rev-vdW-DF2 gives TaPt3Se6Te2 [P3m1] a DOS near E_F (about ±0.4 eV) of 0.441 states/eV per atom.
optPBE-vdW predicts that Sc₃Tl [Pm-3m] has a formation energy from the elements of -0.2 eV atom⁻¹.
DFT-PBEsol predicts that In₂GaAlN₄ [Amm2] (+0.5% uniaxial strain parallel to [100]) has an optical transition energy (median) of 5.725 eV, an E(ε) − E(0) of 0.228 meV/atom and a σ (uniaxial, tension positive) of 1.062 GPa.
hybrid DFT (HSE06) gives Tc₃Si₂Te₆ [P-31c] (remark: doubtful: a missing or small moment may come from starting with too little spin, or none) a theoretical E_gap of 0.0 eV.
DFT (r2SCAN) gives BaPbHgO₂I₂ [Cm] a ρ of 7.000 g/cm³, an avg. NN distance r_NN of 2.568 Å, an a of 12.32 Å, a unit-cell edge length b of 4.289 Å, a c of 8.893 Å and a β angle of the conventional unit cell of 123.0 °.
BLYP predicts that Pb₃Cd₂Se₅ [R-3m] has a m_h* (harmonic average over directions) of 0.287 m0.
SevenNet-l3i5 (machine-learned potential) gives Cu₄Mg₂SiGeS₈ [Amm2] a bulk modulus of 70 GPa.
SevenNet-0 (machine-learned potential) predicts that Mg₂ZrTiO₆ [R3] (+1% isotropic strain within the (11-20) plane) has an E(ε) − E(0) of 1.805 meV/atom and a mean in-plane stress σ_∥ (positive = tensile) of 2.538 GPa.
In the lab, HgTe (F-43m) shows a bulk modulus of 43 GPa (zincblende). r2SCAN+D3(BJ) gives HgTe [F-43m] a bulk modulus of 42 GPa.
PET-OMat-S (machine-learned potential) predicts that WFeNi₆ [P4/mmm] has a bulk modulus of 211 GPa.
MACE-MPA-0 (machine-learned potential) gives NiAl₅ [P-3m1] a G_VRH of 32.16 GPa, a Hill-averaged Young's modulus of 86.29 GPa, an elastic stiffness constant C11 of 127.8 GPa, an elastic stiffness constant C12 of 71.73 GPa, an elastic stiffness constant C13 of 68.10 GPa and an elastic stiffness constant C33 of 147.3 GPa.
In the lab, ZnSe (F-43m) at ambient pressure shows a volume of 22.55 Å³/atom (diffraction). PET-MAD-S 1.6 (machine-learned potential) predicts that B1 ZnSe (P = 4 GPa) has a volume per atom of 18 Å3/atom.
Experimentally, unstrained MgTe (F-43m) has a band gap of 3.67 eV (2 K). LC-ωPBE predicts that NiAs-type MgTe [P6₃/mmc] (+2% strain along the [11-20] axis, no transverse cell relaxation) has a theoretical lowest direct bandgap of 7.063 eV.
DFT (r2SCAN) gives Ir₅Al₆ [Immm] a volume per atom of 14 Å3/atom.
r2SCAN+rVV10 predicts that Cu₂NiSn [P4/mmm] (-3% uniaxial strain parallel to [110]) has a theoretical E_gap of 0.0 eV.
DFT (r2SCAN) predicts that SrCaMg₄Al₄N₈ [P1] (+1.5% isotropic strain within the (001) plane) has a volume per atom of 12 Å3/atom.
r2SCAN+D4 gives Ba₄Bi₂S [I4/mmm] an electron effective mass of 0.29 m0.
DFT (r2SCAN) predicts that In₄AlN₄As [R3m] (+2.4% uniaxial strain parallel to [0001]) has a volume per atom of 17 Å3/atom.
DFT (r2SCAN) gives HfZr2Se6 [P-3m1] a formation energy from the elements of -1.2 eV atom⁻¹.
DFT (r2SCAN) gives CrIr₃ [Pm-3m] a volume per atom of 14 Å3/atom.
DFT (r2SCAN) predicts that AgZnNbO4 [I-4] has a volume per atom of 16 Å3/atom.
DFT (r2SCAN) gives CoPd₃Ge₂Si₂ [P4mm] (remark: doubtful: it includes the strain energy of another functional's geometry) a formation energy from the elements of -0.3 eV atom⁻¹.
r2SCAN+D3(BJ)-ATM predicts that COS [R3m] (P = 6 GPa) has a volume per atom of 15 Å3/atom.
DFT-PBEsol gives CoPd₄In₃ [P2/m] (+0.8% isotropic strain within the (001) plane) an a of 5.622 Å, a unit-cell edge length b of 4.056 Å, a c of 5.625 Å, a ρ of 10.76 g/cm³, an avg. NN distance r_NN of 2.718 Å and a shortest Co–neighbor distance in the first coordination shell of 2.688 Å.
DFT-PBEsol predicts that cubic CsPbCl3 [Pm-3m] (-3% biaxial strain in the (001) plane, other dimensions held) has a lowest Γ-point phonon frequency excluding acoustic modes (imaginary reported as negative) of -30.65 1/cm.
DFT-PBEsol predicts that RbK₂Yb₃S₆ [C2/m] has a volume per atom of 25 Å3/atom.
As measured, unstrained Cr3C2 (Pnma) has a band gap of 0 eV (metallic, no gap). hybrid DFT (HSE06) predicts that Cr3C2 [Cmcm] (+1% biaxial strain in the (001) plane) has a theoretical E_gap of 0.0 eV.
hybrid DFT (HSE06) predicts that Ni₅PdGe₃ [Amm2] (remark: doubtful: it relaxed to a cell whose proportions differ from the given one's by over 8%) has a formation energy from the elements of -0.4 eV atom⁻¹.
DFT-PBEsol predicts that CsKSb₃ [Fmmm] has a formation energy from the elements of -0.3 eV atom⁻¹.
Experiment gives NpTe (Fm-3m) a bulk modulus of 62 GPa. DFT (LDA) predicts that NpTe [Fm-3m] has a bulk modulus of 74 GPa.
DFT (r2SCAN) predicts that BiSO [I4/mmm] has a m_h* (harmonic average over directions) of 0.340 m0.
In experiments on unstrained Cr3Si (Pm-3n), the volume is 11.81 Å³/atom (diffraction). DFT (r2SCAN) gives Cr3Si [Pm-3n] (+1% biaxial strain in the (001) plane) a volume per atom of 11 Å3/atom.